DFT results

Calculations on Y2AgCuCl8 (P-4, No. 81) with HSEsol yield a calculated electronic band gap of 4.53 eV.
As measured, unstrained Ba2ZrTiO6 (alloy, Pm-3m) has a band gap of 3.3 eV (diffuse reflectance). With HSE, we obtain for Ba2ZrTiO6 (P4/mmm, No. 123) (uniaxial [001] strain of +0.8%) a calculated electronic band gap of 3.63 eV.
With GGA-PBE, we obtain for WCoNiSi6 (P3m1, No. 156) a calculated electronic band gap of 0.00 eV.
With PBE+D3(BJ), we obtain for TaW3S8 (Pmm2, No. 25) (under 8 GPa) a calculated electronic band gap of 0.00 eV.
Calculations on LiNa2CuSe2 (P-6m2, No. 187) (ε_biax = +1% in the (0001) plane, all other strains zero) with PBEsol0 yield a calculated electronic band gap of 2.11 eV.
As measured, TiO2 (anatase, I41/amd) at ambient pressure has a band gap of 3.2 eV. With HSE, we obtain for anatase TiO2 (under 8 GPa) a calculated electronic band gap of 3.55 eV.
Calculations on RuPtNi4Si6 (I-42m, No. 121) with GGA-PBEsol yield a calculated electronic band gap of 0.00 eV.
In the lab, unstrained Cd5SeTe4 (alloy, F-43m) shows a band gap of 1.43 eV (photoluminescence). With HSE06@PBE, we obtain for Cd5SeTe4 (I-4, No. 82) (uniaxial [110] strain of +3%) a calculated electronic band gap of 1.34 eV.
With PBE0@PBE, we obtain for Y3CdAlS7 (P6_3, No. 173) (biaxially strained by -0.75% in the (0001) plane) a calculated electronic band gap of 3.93 eV.
When GaSb (P63mc) is measured, the band gap is 0.84 eV (nanostructure, monochromated valence EELS onset). Calculations on 2H-GaSb with DFT-LDA (remark: doubtful: the gap is so narrow that the bands may be crossed or inverted) yield a calculated electronic band gap of 0.12 eV.
Calculations on ZrPdAuIn (P4mm) with SCAN yield a calculated electronic band gap of 0.00 eV.
With PBEsol0, we obtain for ScAlIn2O6 (R3) (-3% uniaxial strain along [0001]) a calculated electronic band gap of 4.85 eV.
With GGA-PBEsol, we obtain for Tl2LaLuS4 (C2/m, No. 12) (using the Cs2LaLuS4 cell parameters) a calculated electronic band gap of 1.88 eV.
Experiment gives C (Fd-3m) a band gap of 5.5 eV (diamond, 300 K). Calculations on diamond (C) with GW (G0W0@PBE) yield a calculated electronic band gap of 5.52 eV.
With r2SCAN+rVV10, we obtain for Hf2Ta3C5 (R-3m) a calculated electronic band gap of 0.00 eV.
Calculations on Zr2CN (R-3m, No. 166) (biaxially strained by +3% in the (0001) plane) with WC yield a calculated electronic band gap of 0.00 eV.
Calculations on Li2SiO3 (Cmc21) (-2.4% biaxial strain in the (100) plane) with HSE06@PBE yield a calculated electronic band gap of 7.47 eV.
With PBE+D3, we obtain for AlB3N4 (Imm2, No. 44) (under 6 GPa) a calculated electronic band gap of 3.10 eV.
As measured, ZrSiO4 (body-centred tetragonal, I41/amd) has a band gap of 6.5 eV (approximate). Calculations on scheelite-type ZrSiO4 with WC yield a calculated electronic band gap of 4.24 eV.
Experiment gives unstrained Cs4PbCl6 (R-3c) an optical gap of 4.32 eV (polycrystal, optical absorption). With HSEsol, we obtain for Cs4PbCl6 (R-3c, No. 167) (biaxially strained by -2.4% in the (11-20) plane) a calculated electronic band gap of 5.10 eV.
Calculations on GeSb2Se2Te2 (R-3m) (at 3 GPa) with revTPSS yield a calculated electronic band gap of 0.00 eV.
As measured, unstrained Ta (Im-3m) has a band gap of 0 eV (a metal, no gap). With GGA-PBEsol, we obtain for Ta (Im-3m) (-1% biaxial strain in the (001) plane) a calculated electronic band gap of 0.00 eV.
Calculations on Li2CdMn3O8 (R-3m, No. 166) with HSE03 yield a calculated electronic band gap of 2.69 eV.
Calculations on Al2InGaO6 (R3, No. 146) (biaxially strained by +2% in the (0001) plane) with GGA-PBE yield a calculated electronic band gap of 2.61 eV.